{"formula": "ordered HgS0.2Se0.8", "sg": "R3m, rhombohedral", "xc": "PBEsol", "formation energy [eV/atom]": -0.19}
{"formula": "HfNbCN (11-20)", "sg": "R3m, rhombohedral", "case": "4.7 Å thin film", "xc": "rev-vdW-DF2", "remark": "doubtful: it includes the strain energy of another functional's geometry", "surface energy [J/m2]": 3.44}
{"formula": "zinc-blende gallium(III) phosphide (110)", "case": "13.5 Å thin film", "xc": "vdW-DF-C09", "ionization energy [eV]": 5.18, "observed": "ionisation energy = 6.01 eV ((110) face)"}
{"formula": "Lu4IrCuZn2", "sg": "R-3m", "case": "(10-10) surface, 6.9 Å film", "xc": "r2SCAN+D3(BJ)", "calculated band gap [eV]": 0.00}
{"formula": "C", "sg": "Fd-3m", "xc": "r2SCAN", "volume [Å³/atom]": 5.6, "observed": "volume = 5.67 Å³/atom (323 K, diffraction)"}
{"formula": "wurtzite ZnTe", "sg": "P63mc", "case": "(11-20) surface, 6.5 Å film", "xc": "PBE", "surface energy [J/m2]": 0.22, "observed": "ZnTe (F-43m): surface energy = 0.56 J/m² ((110) face, fracture energy, fracture experiments)"}
{"formula": "Fe2P-type dinickel phosphide (10-10)", "case": "10.1 Å thin film", "xc": "r2SCAN", "remark": "doubtful: it includes the strain energy of another functional's geometry", "surface energy [J/m2]": 1.31}
{"formula": "CdMnSSe", "sg": "R3m, rhombohedral", "case": "point defect Cd_{Mn}^{×}, 32 atoms/cell", "xc": "PBEsol", "density of states within about 0.4 eV of the Fermi level [states/eV per atom]": 0.171, "spin polarisation near the Fermi level [%]": 3.48, "net spin moment of the cell [μB]": 4.885, "largest spin moment on one atom [μB]": 4.124}
{"formula": "TiGeSi (001)", "sg": "C2/c, monoclinic", "case": "10.7 Å thin film", "xc": "PBEsol", "remark": "doubtful: it includes the strain energy of another functional's geometry", "surface energy [J/m2]": 1.90}
{"formula": "Pt2Pd3", "sg": "C2/m, monoclinic", "xc": "PBE", "density of states within about 0.2 eV of the Fermi level [states/eV per atom]": 2.006}
{"formula": "ordered W0.5Mo0.5Se1.5Te0.5", "sg": "P3m1, trigonal", "case": "point defect Mo_{W}^{×}, 24 atoms/cell", "xc": "PBE+D3(BJ)", "calculated widest gap near the Fermi level [eV]": 0.639, "calculated gap between filled and empty levels [eV]": 0.639}
{"formula": "Mg2SnZnO4", "sg": "Cmmm, orthorhombic", "xc": "r2SCAN", "formation energy [eV/atom]": -1.89}
{"formula": "HfSnO4", "sg": "Cmmm", "case": "(100) surface, 16.9 Å film", "xc": "r2SCAN", "calculated smallest direct gap [eV]": 2.062}
{"formula": "ordered In0.25Ga0.25Al0.5N (010)", "sg": "Cm, monoclinic", "case": "8.1 Å thin film", "xc": "LDA", "calculated smallest direct gap [eV]": 1.489}
{"formula": "titanium monosilicide (100)", "sg": "Cmmm, orthorhombic", "case": "10.9 Å thin film", "xc": "LDA", "work function [eV]": 3.78}
{"formula": "AlB2N3", "sg": "I-4m2", "case": "(100) surface, 8.1 Å film", "xc": "PBEsol", "electron affinity [eV]": 3.95}
{"formula": "high quartz (silicon dioxide)", "xc": "PBE", "mean electron effective mass [m_e]": 0.51, "observed": "SiO2 (amorphous): electron mass = 0.5 m_e (film, tunnelling effective mass, thermally grown thin oxide, Fowler-Nordheim tunnelling)"}
{"formula": "Al4P2AsSb", "sg": "Cm", "case": "(010) surface, 8.1 Å film", "xc": "PBE", "surface energy [J/m2]": 0.64}
{"formula": "Sr2Sc2CAs2", "sg": "P-6m2", "xc": "LDA", "density of states within about 0.4 eV of the Fermi level [states/eV per atom]": 0.388}
{"formula": "ordered Al0.75Ga0.25P", "sg": "P-43m, cubic", "xc": "r2SCAN", "density [g/cm³]": 2.788, "mean distance to the nearest neighbour [Å]": 2.368, "lattice constant a [Å]": 5.469, "mean distance from Al to its 4 nearest neighbours [Å]": 2.367, "mean distance from Ga to its 4 nearest neighbours [Å]": 2.371}
{"formula": "Cd2AlCr3S8", "sg": "R-3m, rhombohedral", "xc": "PET-OMat-S (machine-learned potential)", "volume [Å³/atom]": 19.7}
{"formula": "zirconium oxide sulfide (001)", "sg": "P2_13, cubic", "case": "11.4 Å thin film", "xc": "LDA", "electron affinity [eV]": 3.23}
{"formula": "GeSi3C3Sn", "sg": "P3m1, trigonal", "case": "point defect V_{Ge}^{×}, 32-atom supercell, referenced to the pure elements", "xc": "PBEsol", "remark": "doubtful", "formation energy [eV]": -1.52}
{"formula": "In3Ga3Se5Te", "sg": "Cm, monoclinic", "xc": "r2SCAN+D3(BJ)", "mean electron effective mass [m_e]": 0.13}
{"formula": "3C-SiC", "sg": "F-43m", "case": "(110) surface, 4.6 Å film, hydrogen-capped", "xc": "SevenNet-l3i5 (machine-learned potential)", "surface energy relative to the bulk and H2 molecules [J/m²]": -0.127}
{"formula": "Co2NiAl", "sg": "I4/mmm", "case": "(100) surface, 3.6 Å film", "xc": "MEAM (force field)", "surface energy [J/m2]": 2.13}
{"formula": "wurtzite zinc(II) oxide", "xc": "PBE", "remark": "doubtful: it includes the strain energy of another functional's geometry", "formation energy [eV/atom]": -1.40, "observed": "formation enthalpy = -348 kJ/mol, or -1.8 eV/atom (hexagonal, 293 K)"}
{"formula": "ordered Ga0.5Al0.5N (100)", "sg": "Pmn2_1, orthorhombic", "case": "4.7 Å thin film", "xc": "LDA", "remark": "doubtful: it includes the strain energy of another functional's geometry", "surface energy [J/m2]": 2.38}
{"formula": "Na2ZnHfO4 (010)", "sg": "C2/m, monoclinic", "case": "4.7 Å thin film", "xc": "PBEsol", "electron affinity [eV]": 2.77}
{"formula": "Pt8In2As", "sg": "P4/mmm, tetragonal", "xc": "revTPSS", "density of states within about 0.4 eV of the Fermi level [states/eV per atom]": 0.467}
{"formula": "PbGe3O8", "sg": "Immm, orthorhombic", "case": "point defect Ga_{Ge} (site 2 of 2), substitution level 1/6", "xc": "PBEsol", "remark": "doubtful", "net spin moment of the cell [μB]": 0.376, "largest spin moment on one atom [μB]": 0.072}
{"formula": "MnFeSb", "sg": "P-62m, hexagonal", "xc": "r2SCAN", "volume [Å³/atom]": 16.3}